Within HSE06@PBE, 3R-MoSe2 ((0001) in-plane biaxial strain of +1%) is found to have a computed E_g of 1.12 eV. When MoSe2 (3-layer polytype, R3m) is measured, the optical gap is 1.4 eV (nanostructure, 2 layers, 4 K, photoluminescence).
Within PBE+D3(BJ), trigonal VTi2S2Se4 [P3m1] (+0.75% [1-100] uniaxial strain) is found to have a mean ε_trans of -0.165 %.
Within rVV10, tetragonal ordered MnS0.5Se0.5 [P4mm] is found to have a highest spin magnetic moment among all atomic sites of 3.370 μB.
Within PET-OMat-S+D3(BJ) (machine-learned potential), orthorhombic BrF3 [Cmc21] (+3% [001] uniaxial strain) (remark: doubtful: it relaxed to a cell whose proportions differ from the given one's by over 8%) is found to have an energy difference ΔE with respect to the unstrained lattice of 0.989 meV atom⁻¹ and a uniaxial stress σ (positive in tension) of 0.713 GPa.
orthorhombic TaHf2Y [Pmm2] was studied in SCAN, where its computed E_g equals 0.00 eV.
orthorhombic Au6Ni2Pr3Ge3 [Pnnm] was studied in PBE, where its unit-cell parameter a equals 9.060 Å, its unit cell dimension b equals 13.69 Å and its unit-cell parameter c equals 4.526 Å.
CsPbBr2Cl [P4/mmm] (+0.8% biaxial strain in the (100) plane) was studied in r2SCAN, where its direction-averaged hole mass m_h (harmonic mean) equals 0.196 m_e, its energy difference ΔE with respect to the unstrained lattice equals 0.758 meV atom⁻¹ and its avg. in-plane stress (+ = tension) equals 0.451 GPa.
Within PW91+SOC, B2 PtTi (under 6 GPa) is found to have a computed E_g of 0.00 eV.
tetragonal VW4N5 [I4/m] (under 3 GPa) was studied in PBE, where its electronic DOS in a window of about ±0.2 eV centered on the Fermi energy equals 0.508 states/eV per atom, its spin polarisation of the electronic states near the Fermi level equals 55.41 % and its highest spin magnetic moment among all atomic sites equals 2.122 μB.
Within LDA (VWN), NiAs-type AlP [P63/mmc] (optimized at 2 GPa, initially NiAs-type) is found to have an electronic DOS in a window of about ±0.2 eV centered on the Fermi energy of 0.175 states/eV per atom and an avg. Fermi velocity v_F of 5.797 10⁵ m/s.
orthorhombic NiFe2MnB2 [Cmm2] was studied in SevenNet-l3i5 (machine-learned potential), where its G_VRH equals 101.0 GPa, its isotropic Young's modulus in the Voigt–Reuss–Hill (VRH) scheme equals 265.9 GPa, its isotropic Poisson ratio (VRH) equals 0.317, its polycrystalline P-wave velocity equals 7.076 km s⁻¹, its speed of sound (shear waves, polycrystal) equals 3.666 km s⁻¹ and its Debye temperature Θ_D from the average sound velocity equals 585.2 K.
AgVTe2 [R-3m] was studied in SCAN (remark: not the ground state; doubtful: it includes the strain energy of another functional's geometry), where its formation energy from the elements equals -0.21 eV per atom.
Within LDA, orthorhombic Ga2NbTi [Pmmm] ((001) in-plane biaxial strain of -0.75%) is found to have a lowest q = 0 optical phonon frequency ν_opt (minus sign if imaginary) of 96.07 cm^-1.
Cd3SeTe2 [P-3m1] (at 4.5 GPa) was studied in PBEsol, where its relative volume variation equals -6.078 %.
tetragonal Ni3Pd [P4/mmm] was studied in EAM (force field), where its C44 equals 87.89 GPa, its isotropic Poisson ratio (VRH) equals 0.328, its polycrystalline P-wave velocity equals 4.909 km s⁻¹, its speed of sound (shear waves, polycrystal) equals 2.482 km s⁻¹ and its Debye temperature Θ_D from the average sound velocity equals 361.8 K.
Within r²SCAN+D3(BJ), NaYZr2O6 [Amm2] (at 6 GPa) is found to have a computed min. direct gap of 4.429 eV.
SiGe5P8 [Pm] was studied in PBEsol, where its mean atomic volume equals 22.2 Å³/atom.
Within HSEsol, a sheet of ScSbSe3 (remark: doubtful) is found to have a VBM depth below vacuum of 6.68 eV.
A sheet of HfSe2 was studied in PET-OMAD-S (machine-learned potential), where its formation energy from the elements equals -1.31 eV per atom.
Within PBEsol, natroxalate (NaCO2) (-0.5% [010] uniaxial strain) is found to have a unit-cell parameter a of 3.472 Å, a unit cell dimension b of 5.237 Å, a unit-cell parameter c of 10.43 Å, a D_calc of 2.349 g cm⁻³, a mean NN distance of 1.529 Å and a min. Na–1NN distance of 2.321 Å. In the lab, NaCO2 (P21/c) shows a = 3.482, b = 5.262, c = 10.432 Å (X-ray powder diffraction, on the paper's own axes).
orthorhombic NiPt2Co [Pmm2] was studied in EAM (force field), where its G_VRH equals 55.84 GPa, its isotropic Young's modulus in the Voigt–Reuss–Hill (VRH) scheme equals 154.4 GPa, its isotropic Poisson ratio (VRH) equals 0.382, its polycrystalline P-wave velocity equals 4.220 km s⁻¹, its speed of sound (shear waves, polycrystal) equals 1.842 km s⁻¹ and its Debye temperature Θ_D from the average sound velocity equals 264.7 K.
rhombohedral CoRh [R-3m] was studied in PBEsol (remark: doubtful), where its magnetization M equals 1.02 μ_B/atom.
tetragonal TiZr2HfO8 [I-42m] ((110) biaxial strain, ε_∥ = -3%, ε_⊥ = 0) was studied in r2SCAN, where its lowest q = 0 optical phonon frequency ν_opt (minus sign if imaginary) equals 100.1 cm^-1.
cubic GaSb (+1.5% [110] uniaxial strain) was studied in LDA (remark: doubtful: the gap is so narrow that the bands may be crossed or inverted), where its computed min. direct gap equals 0.065 eV. When unstrained GaSb (zincblende, F-43m) is measured, the band gap is 0.67 eV (300 K).
tetragonal Al2FeLa3O9 [P4/mmm] was studied in PBE (remark: doubtful: the k-mesh, or the interpolation on it, may be too coarse), where its highest spin magnetic moment among all atomic sites equals 2.242 μB.
Within PBEsol, In3GaSe4 [Cmmm] is found to have a formation energy from the elements of -0.42 eV per atom.
Within PBE, hexagonal Pt5La [P6/mmm] ((0001) in-plane biaxial strain of +1.5%) is found to have an energy difference ΔE with respect to the unstrained lattice of 8.395 meV atom⁻¹ and an avg. in-plane stress (+ = tension) of 4.326 GPa.
Within LDA, Ga4N3As [P3m1] (-3% uniaxial strain along [1-100]) is found to have a mean ε_trans of 0.698 %.
trigonal MoHfSe3Te [P3m1] ((0001) in-plane biaxial strain of +2%) was studied in rev-vdW-DF2, where its electronic DOS in a window of about ±0.2 eV centered on the Fermi energy equals 0.345 states/eV per atom, its energy difference ΔE with respect to the unstrained lattice equals 6.652 meV atom⁻¹ and its avg. in-plane stress (+ = tension) equals 2.506 GPa.
Within PBEsol, hexagonal TaN [P-62m] ((0001) in-plane biaxial strain of -3%) is found to have a unit-cell parameter a of 5.027 Å, a unit-cell parameter c of 2.948 Å, a D_calc of 15.05 g cm⁻³, a mean NN distance of 2.044 Å, a min. N–1NN distance of 2.001 Å and a maximum distance from N to its first-shell neighbors of 2.131 Å. As measured, unstrained TaN (ε, hexagonal, P-62m) has a = 5.191, c = 2.906 Å and a density of 13800 kg/m³.
Within TPSS, cubic Ni3CdO4 [Pm-3m] is found to have an electronic DOS in a window of about ±0.2 eV centered on the Fermi energy of 0.175 states/eV per atom, a spin polarisation of the electronic states near the Fermi level of -72.53 % and a highest spin magnetic moment among all atomic sites of 1.634 μB.
Within PBEsol, monoclinic MnCdSe2 [C2/m] ((010) biaxial strain, ε_∥ = +1%, ε_⊥ = 0) is found to have a mean NN distance of 2.723 Å, a min. Se–1NN distance of 2.684 Å and a maximum distance from Se to its first-shell neighbors of 2.856 Å.